crystal, space group, system, functional, remark, result, measured
orthorhombic CoLa2RhSr2, Amm2, 1 + 1 superlattice, optB86b-vdW, doubtful: it includes the strain energy of another functional's geometry, formation energy -0.22 eV per atom, -
Ag2ScAlO4, P2/m, 3 + 3 superlattice, MACE-MPA-0 (machine-learned potential), -, volume 12.8 Å³ per atom, -
hexagonal GeHfNi, P-6m2, -, RPA@PBEsol, doubtful: it includes the strain energy of another functional's geometry, formation energy -0.64 eV per atom, -
CrB-type PtZr, -, -, SG4, -, volume 18.7 Å³ per atom, PtZr (Pm-3m): volume 18.13 Å³/atom (diffraction)
orthorhombic AuFeNiPd3, Pmmm, 1 + 1 superlattice, EAM (force field), -, bulk modulus 175 GPa, -
Ba2PtAu, R3m, -, r²SCAN, -, density of states within about 0.4 eV of the Fermi level 0.654 states/eV per atom, -
trigonal Cd5Se2Te4Zn, P3m1, -, PET-OMat-S+D3(BJ) (machine-learned potential), -, bulk modulus 44 GPa, -
hexagonal CuGeNiSr, P63mc, -, PET-OMat-S (machine-learned potential), -, formation energy -0.33 eV per atom, -
tetragonal CuRhTa, I4mm, -, PBEsol, -, density of states within about 0.4 eV of the Fermi level 0.711 states/eV per atom, -
tetragonal CaNb2O6Sr, P4/mmm, 1 + 1 superlattice, MACE-MPA-0 (machine-learned potential), -, shear modulus (Hill average) 68.23 GPa; Young's modulus (Hill average) 181.9 GPa; Poisson's ratio (Hill average) 0.333; longitudinal speed of sound in a polycrystal 7.318 km/s; transverse speed of sound in a polycrystal 3.662 km/s; elastic Debye temperature 515.4 K, -
rhombohedral CdS6Zn5, R3, -, PBEsol, -, hole mass (harmonic mean over directions) 0.416 m_e, -
rhombohedral CHf2Te, R3m, -, HSE06, -, volume 17.4 Å³ per atom, -
RhAuCd4, P4/mmm, -, r2SCAN+SOC, -, formation energy -0.11 eV per atom, -
monoclinic Ba2BiO6Sb, Cm, 2 + 2 superlattice, HSE06, -, density 7.363 g/cm³; mean distance to the nearest neighbour 2.171 Å; lattice constant a 10.38 Å; lattice constant b 6.013 Å; lattice constant c 10.72 Å; β of the conventional cell 108.9 °, -
orthorhombic FeMgPd2, Pmmm, -, LDA, not the ground state, density of states within about 0.4 eV of the Fermi level 0.746 states/eV per atom; spin polarisation near the Fermi level -65.35 %; largest spin moment on one atom 2.875 μB, -
tetragonal Cu2HgSbSe4, I-42m, -, PBEsol, -, theoretical band gap 0.00 eV, -